Simulation summary

monoclinic InGa4Al2Sb7 (Cm), neutral Ga on the Al site (GaAl) (site 1 of 2), 42-atom supercell, referenced to the pure elements by SevenNet-l3i5 (machine-learned potential) -> formation energy 0.1 eV
monoclinic ordered NiCl1.5Br0.5 (C2/m), nanosheet, 2-layer slab by r2SCAN+rVV10 -> calculated band gap 1.9 eV
monoclinic ordered Ba0.5Sr0.5Mg (Cm) by PET-MAD-S 1.6 (machine-learned potential) -> lowest optical phonon at the zone centre (negative if imaginary) 57.98 cm⁻¹
SnGeSe4 (P2/m), sheet, 3 layers by r2SCAN+D3(BJ) -> calculated smallest direct gap 0.520 eV
tetragonal strontium hydride bromide (P4/nmm), Cl substitutional on Br (ClBr), 1/16 substitution by RPBE (remark: doubtful: it includes the strain energy of another functional's geometry) -> substitution energy -0.4 eV
tetragonal TiNbCuAl5 (P4/mmm), Hf substitutional on Nb (HfNb), 1/4 substitution by PET-OMat-S (machine-learned potential) -> substitution energy 0.2 eV
monoclinic AlIn2Ga3N6 (Cm) by GGA-PBE -> volume 13 Å³ per atom
CoCuSi2 (Pmn21), (100) surface, 5.1 Å film by DFT-LDA -> calculated band gap 0.0 eV
tetragonal TiNbRu2 (110) (P4/mmm), film 8.7 angstroms in thickness by GGA-PBE -> density of states within about 0.2 eV of the Fermi level 0.748 states/eV per atom
Ba4Zr2SnPbO12 (I4/mmm) by GGA-PBE (remark: doubtful: it includes the strain energy of another functional's geometry) -> energy of mixing from Ba2ZrSnO6 and Ba2ZrPbO6 in the P4/mmm structure -1.897 meV/atom
trigonal SrSnMoO6 (11-20) (P312), film 8.0 angstroms in thickness by HSE06@PBE -> calculated band gap 3.4 eV
Li2Sr2CTe (Pmn21), (100) surface, 8.2 Å film by PBE+D3(BJ) -> electron affinity 2.0 eV
rhombohedral ordered LiTa0.5Nb0.5O3 (R3), neutral Nb-site vacancy (VNb), 40-site supercell by GGA-PBEsol -> net spin moment of the cell 5 μB, largest spin moment on one atom 0.819 μB
orthorhombic TiNbGe2Si2 (F222) by GGA-PBEsol -> density of states within about 0.2 eV of the Fermi level 0.276 states/eV per atom
ScAlB2N4 (Pm) by GGA-PBEsol -> volume 9 Å³ per atom
monoclinic Sn3Ge3SeS2Te3 (010) (Cm), film 6.2 angstroms in thickness by GGA-PBE (remark: doubtful: it includes the strain energy of another functional's geometry) -> surface energy 0.3 J/m²
Ni2GeSi (Pmn21), (100) surface, 10.1 Å film by GGA-PBE -> work function 4.7 eV
triclinic GeSiN2O (P1), Sb substitutional on Ge (SbGe), 1/7 substitution by r2SCAN+rVV10 -> calculated widest gap near the Fermi level 1.548 eV, calculated gap between filled and empty levels 0.914 eV
GaAl4As5 (I-4) by GGA-PBE (remark: doubtful: it includes the strain energy of another functional's geometry) -> formation energy -0.5 eV per atom
ZB gallium arsenide by SevenNet-l3i5 (machine-learned potential) -> formation energy -0.3 eV per atom [observed: formation enthalpy = -71 kJ/mol (298 K, thermochemical tables)]
rhombohedral ordered Hf0.5Zr0.5NI (R3m), neutral Cu interstitial (Cu(i)), 24-site supercell by r²SCAN (remark: doubtful: the moment doesn't fit the electron count, so bands are partly filled on this k-mesh) -> net spin moment of the cell 0.556 μB, largest spin moment on one atom 0.066 μB
trigonal ordered Cd0.25Zn0.75S0.5Se0.5 (P3m1) by GGA-PBE -> lowest optical phonon at the zone centre (negative if imaginary) 35.51 cm⁻¹
orthorhombic cadmium diphosphide (010), film 11.0 angstroms in thickness by HSE06@PBE -> ionization potential 5.2 eV
rhombohedral Sr2OS (11-20) (R-3m), film 5.9 angstroms in thickness by GGA-PBEsol -> electron affinity 2.3 eV
Pd3Ni4Ge4Si (Fmm2), In substituting for Pd (site 1 of 2), 1 in 6 by SCAN (remark: doubtful: it includes the strain energy of another functional's geometry) -> substitution energy 1.4 eV
hexagonal lead bromide (P63mc) by DFT-LDA -> calculated smallest direct gap 2.162 eV [observed: PbBr2 (Pnma): band gap = 4.1 eV (8 K, two-photon excitation spectroscopy)]
MoSTe (Cm) by HSE06@PBE -> calculated smallest direct gap 1.665 eV
trigonal B6N3AsP2 (P31m) by PET-OMat-S (machine-learned potential) -> longitudinal speed of sound in a polycrystal 10.35 km/s, transverse speed of sound in a polycrystal 6.300 km/s, elastic Debye temperature 991.0 K
tetragonal Fe2CoNi (110) (P4/mmm), film 6.2 angstroms in thickness by GGA-PBE -> net magnetic moment 2.1 μB per atom
InGaPSb (P3m1), (11-20) surface, 4.2 Å film by DFT-LDA (remark: doubtful: it includes the strain energy of another functional's geometry) -> surface energy 0.5 J/m²
CdBe4S3Se2 (R3m), (11-20) surface, 7.2 Å film by GGA-PBEsol -> electron affinity 3.3 eV
trigonal In2NAs (P3m1), O substitutional on N (ON), 1/9 substitution by r²SCAN (remark: doubtful: it includes the strain energy of another functional's geometry) -> substitution energy -2.4 eV